First-principles data

Ga7Cd in Fm-3m by GAM => isotropic Poisson ratio (VRH) 0.314
A15 Mo3Sn in Pm-3n by r2SCAN meta-GGA => isotropic Poisson ratio (VRH) 0.292, longitudinal sound speed in the polycrystalline material 6.110 km s⁻¹, polycrystalline transverse sound velocity 3.314 km s⁻¹, θ_D from the mean sound velocity 431.9 K
Nb in Fd-3m by r2SCAN meta-GGA => isotropic Poisson ratio (VRH) 0.375, longitudinal sound speed in the polycrystalline material 5.426 km s⁻¹, polycrystalline transverse sound velocity 2.428 km s⁻¹, θ_D from the mean sound velocity 307.2 K [measured: Nb (Im-3m): longitudinal speed of sound = 4.92 km/s (polycrystal, 293 K), Debye temperature = 281 K (bulk value); Nb (bcc, Im-3m): Poisson's ratio = 0.38 (293 K), transverse speed of sound = 2.1 km/s]
PtFeMnTi in F-43m by GGA-PBEsol => isotropic Poisson ratio (VRH) 0.364, longitudinal sound speed in the polycrystalline material 5.037 km s⁻¹, polycrystalline transverse sound velocity 2.328 km s⁻¹, θ_D from the mean sound velocity 328.6 K
ZnCa3O in Pm-3m by GGA-PBEsol => isotropic Poisson ratio (VRH) 0.224, longitudinal sound speed in the polycrystalline material 5.603 km s⁻¹, polycrystalline transverse sound velocity 3.340 km s⁻¹, θ_D from the mean sound velocity 395.0 K
A15 PtNb3 by GGA-PBEsol => isotropic Poisson ratio (VRH) 0.325, longitudinal sound speed in the polycrystalline material 5.429 km s⁻¹, polycrystalline transverse sound velocity 2.767 km s⁻¹, θ_D from the mean sound velocity 360.1 K
IrV4Nb in F-43m by GGA-PBEsol => isotropic Poisson ratio (VRH) 0.337, longitudinal sound speed in the polycrystalline material 5.851 km s⁻¹, polycrystalline transverse sound velocity 2.902 km s⁻¹, θ_D from the mean sound velocity 404.1 K
cubic perovskite NbBaO3, at a pressure of 2 GPa by DFT-LDA => isotropic Poisson ratio (VRH) 0.274, longitudinal sound speed in the polycrystalline material 7.208 km s⁻¹, polycrystalline transverse sound velocity 4.024 km s⁻¹, θ_D from the mean sound velocity 564.7 K
fluorite HfO2 by rVV10+U => isotropic Poisson ratio (VRH) 0.307, longitudinal sound speed in the polycrystalline material 6.130 km s⁻¹, polycrystalline transverse sound velocity 3.233 km s⁻¹, θ_D from the mean sound velocity 481.2 K [measured: HfO2 (P21/c): Debye temperature = 484 K (polycrystal, from elastic constants, from sonic-resonance elastic moduli); HfO2 (phase not stated): Poisson's ratio = 0.25 (bulk value)]
HgKCl3 in Pm-3m by GGA-PBEsol => isotropic Poisson ratio (VRH) 0.372, longitudinal sound speed in the polycrystalline material 3.421 km s⁻¹, polycrystalline transverse sound velocity 1.543 km s⁻¹, θ_D from the mean sound velocity 169.6 K
RhFeMnGe in F-43m by GGA-PBEsol => isotropic Poisson ratio (VRH) 0.324, longitudinal sound speed in the polycrystalline material 6.042 km s⁻¹, polycrystalline transverse sound velocity 3.084 km s⁻¹, θ_D from the mean sound velocity 445.5 K
BiInTi6 in Pm-3 by r2SCAN meta-GGA => isotropic Poisson ratio (VRH) 0.387, longitudinal sound speed in the polycrystalline material 4.694 km s⁻¹, polycrystalline transverse sound velocity 2.012 km s⁻¹, θ_D from the mean sound velocity 257.1 K
Li6W in Fm-3m by optB88-vdW => isotropic Poisson ratio (VRH) 0.274, longitudinal sound speed in the polycrystalline material 4.003 km s⁻¹, polycrystalline transverse sound velocity 2.233 km s⁻¹, θ_D from the mean sound velocity 278.9 K
GaHf4S8 in F-43m, same cell size and shape as Ti4GaS8 by HSE06 hybrid DFT => isotropic Poisson ratio (VRH) 0.368, longitudinal sound speed in the polycrystalline material 4.901 km s⁻¹, polycrystalline transverse sound velocity 2.243 km s⁻¹, θ_D from the mean sound velocity 283.7 K
Rb2PdH6 in Fm-3m by WC => isotropic Poisson ratio (VRH) 0.276, longitudinal sound speed in the polycrystalline material 2.770 km s⁻¹, polycrystalline transverse sound velocity 1.541 km s⁻¹, θ_D from the mean sound velocity 199.1 K
In2La6N in Fm-3m by GGA-PBEsol => isotropic Poisson ratio (VRH) 0.235, longitudinal sound speed in the polycrystalline material 3.369 km s⁻¹, polycrystalline transverse sound velocity 1.982 km s⁻¹, θ_D from the mean sound velocity 214.0 K